Simulation summary

According to HSE, Hf5ZrC2P2 [Amm2] has a volume of 16.0 Å³/atom.
According to EAM (force field), TiNiAl3 [P3m1] has a volume of 17.3 Å³/atom.
According to r²SCAN+rVV10, Ge2H12B2N2 [P21/c] has a volume of 9.4 Å³/atom.
At the PET-OMAD-S (machine-learned potential) level, the zirconium tantalum carbide ZrTa3C4 [C2/m] (+0.8% [100] uniaxial strain) shows a volume of 11.3 Å³/atom.
According to EAM (force field), intermetallic Ti3Mo5 [P4/mmm] ((110) in-plane biaxial strain of +1.2%) has a volume of 16.4 Å³/atom.
At the GGA-PBEsol level, the samarium thallium telluride SmTlTe2 [R-3m] shows a volume of 34.0 Å³/atom.
According to GGA-PBEsol, chalcopyrite CuAlSe2 [I-42d] ((100) in-plane biaxial strain of -1.5%) has a volume of 21.2 Å³/atom. As measured, unstrained CuAlSe2 (I-42d) has a volume of 21.54 Å³/atom (diffraction).
According to DFT-LDA, C2CdN2Se2 [C2/m] (at 0.5 GPa) has a volume of 18.5 Å³/atom.
According to r²SCAN, intermetallic IrCu6 [R-3m] has a volume of 12.1 Å³/atom.
According to HISS, Ca3BeN2O [P4/mmm] has a volume of 14.1 Å³/atom.
At the HSE12 level, intermetallic Fe2Pt [P-3m1] shows a volume of 14.0 Å³/atom.
According to PET-OMat-S+D3(BJ) (machine-learned potential), C3S8 [P-1] (at 6 GPa) has a volume of 15.8 Å³/atom. Experiment gives C3S8 (P-1) at ambient pressure a volume of 20.98 Å³/atom (diffraction).
At the HSE level, intermetallic Co2NiCuAl4 [Pmm2] shows a volume of 11.7 Å³/atom.
According to rVV10, C4H4O2 [P21] (remark: doubtful: two programs disagree under rVV10) has a volume of 9.9 Å³/atom. In the lab, it shows a volume of 10.67 Å³/atom (226 K, diffraction).
According to r²SCAN, CuGe2P3 [Cc] (at 1 GPa) has a volume of 18.9 Å³/atom.
According to r²SCAN, Hf3C2Sb [P63/mmc] ((0001) in-plane biaxial strain of -0.75%) has a volume of 15.4 Å³/atom.